A slab model of the (100) surface of Pd-Ni compound PdNi<sub>4</sub> (parent-cubic {211} orientation, thickness of about 7 Å, with replacement of the outermost nickel by platinum) was studied in PBEsol+SOC, where its net moment equals 0.50 μB/atom.
Within HSE06, Y2Ni2Se in R-3m is found to have a net moment of 0.12 μB/atom.
Within BEEF-vdW, a freestanding sheet of monoclinic titanium manganese sulfide (TiMnS<sub>4</sub>) in P2/m, #10 (1-layer) is found to have a net moment of 0.49 μB/atom.
Within rSCAN, tetragonal rubidium manganese fluoride (Rb<sub>2</sub>MnF<sub>5</sub>) in P4/mmm, #123 (remark: not the ground state) is found to have a net moment of 0.50 μB/atom.
Within PBEsol, a (110) film of Ti3WRu2 (about 9 Å thick, with Co for the outermost Ru) (remark: doubtful) is found to have a net moment of 0.01 μB/atom.
Within r²SCAN, the (10-10) surface plane of hexagonal Co-V compound CoV in P6<sub>3</sub>/mmc, #194 (12.2 Å thick layer) (remark: doubtful) is found to have a net moment of 0.61 μB/atom.
Within optB86b-vdW, trigonal Rh-Co compound Rh<sub>7</sub>Co<sub>2</sub> in P-31m, #162 (remark: not the ground state) is found to have a net moment of 0.46 μB/atom.
Within PBEsol, the (101) surface plane of tetragonal Nb-Mo-Fe compound Nb<sub>5</sub>Mo<sub>4</sub>Fe in P4/mmm, #123 (9.3 Å thick layer) is found to have a net moment of 0.01 μB/atom.
Within r²SCAN, the (001) surface plane of monoclinic Fe-Pt-Ni compound FePtNi in C2, #5 (10.6 Å thick layer) is found to have a net moment of 1.43 μB/atom.
Within r2SCAN+rVV10, the (11-20) surface plane of trigonal FeSrO<sub>6</sub>I in P312, #149 (5.2 Å thick layer) (remark: not the ground state) is found to have a net moment of 0.33 μB/atom.
cubic Y-U-Bi compound YU<sub>3</sub>Bi<sub>4</sub> in Pm-3m, #221 was studied in r²SCAN, where its net moment equals 1.11 μB/atom.
The (10-10) surface plane of hexagonal Mn<sub>6</sub>Ge<sub>2</sub>P in P-62m, #189 (21.9 Å thick layer) was studied in HSEsol, where its net moment equals 2.23 μB/atom.
The (101) surface plane of tetragonal manganese germanide (MnGe<sub>2</sub>) in I4/mcm, #140 (13.2 Å thick layer) was studied in PBEsol, where its net moment equals 0.51 μB/atom.
The (001) surface of RhCo in P2/m (6.3 Å film) was studied in LDA, where its net moment equals 1.02 μB/atom.
The (100) surface plane of orthorhombic Ni-Cu compound Ni<sub>3</sub>Cu in Imm2, #44 (3.7 Å thick layer) was studied in HSE06, where its net moment equals 0.70 μB/atom.
Within GAM, rhombohedral Co-Pd compound CoPd<sub>3</sub> in R-3m, #166 is found to have a net moment of 0.75 μB/atom. Experiment gives CoPd3 (phase not stated) a saturation moment per atom of 0.85 μB (extrapolated to 0 K and infinite field, magnetic induction).
hexagonal iron gallium boride (Fe<sub>6</sub>Ga<sub>2</sub>B) in P-62m, #189 was studied in HSE06, where its net moment equals 1.78 μB/atom.
Within WC, a slab model of the (010) surface of manganese silver aluminum sulfide (Mn<sub>2</sub>Ag<sub>2</sub>AlS<sub>6</sub>) (≈10-Å-thick layer with the outermost S substituted by Te, indices in the ordered crystal's lattice basis) is found to have a net moment of 0.39 μB/atom.
orthorhombic Eu-Ca-Pb compound EuCa<sub>2</sub>Pb<sub>4</sub> in Immm, #71 was studied in HSE06, where its net moment equals 1.01 μB/atom.
Within PBEsol, orthorhombic barium copper oxide (BaCu<sub>3</sub>O<sub>4</sub>) in Cmmm, #65 is found to have a net moment of 0.06 μB/atom.
A (101) film of Sc3Ru2Pt (about 12 Å thick ({310} on the underlying cubic axes), with Co for the outermost Ru) was studied in r²SCAN, where its net moment equals 0.12 μB/atom.
The (100) surface plane of orthorhombic Ni-Cu compound NiCu in Pnma, #62 (3.5 Å thick layer) was studied in r²SCAN, where its net moment equals 0.38 μB/atom.
Within optPBE-vdW, tetragonal UNCl in P4/nmm, #129 is found to have a net moment of 0.67 μB/atom.
ZrCo2Al in Fm-3m was studied in HSE12s, where its net moment equals 0.74 μB/atom. In experiments on it, the saturation moment per atom is 0.1975 μB.
A slab model of the (111) surface of manganese antimonide (Mn<sub>3</sub>Sb) (thickness ~9 Å, Ni replacing the outermost Mn atoms) was studied in r²SCAN, where its net moment equals 1.41 μB/atom.
Within PBEsol, the (10-11) surface plane of rhombohedral Co-Ni compound CoNi<sub>4</sub> in R-3m, #166 (4.2 Å thick layer) is found to have a net moment of 0.92 μB/atom.
The (001) surface plane of monoclinic Ir-Rh-Co compound Ir<sub>8</sub>Rh<sub>2</sub>Co in C2/m, #12 (11.6 Å thick layer) was studied in r2SCAN+rVV10, where its net moment equals 0.37 μB/atom.
Within LDA+U, VH4O2Cl2 in C2/m (remark: not the ground state) is found to have a net moment of 0.33 μB/atom.
monoclinic nickel tungsten oxide (NiWO<sub>4</sub>) in P2<sub>1</sub>/c, #14 was studied in vdW-DF-cx, where its net moment equals 0.33 μB/atom.
Within r²SCAN, the (001) surface plane of tetragonal Fe-Co-Ni compound FeCo<sub>4</sub>Ni<sub>4</sub> in I4/mmm, #139 (3.5 Å thick layer) is found to have a net moment of 1.62 μB/atom.
monoclinic calcium iridium oxide (CaIrO<sub>4</sub>) in P2<sub>1</sub>/c, #14 was studied in r²SCAN, where its net moment equals 0.17 μB/atom.
monoclinic americium iodide (AmI<sub>2</sub>) in P2<sub>1</sub>/c, #14 was studied in r²SCAN, where its net moment equals 2.33 μB/atom.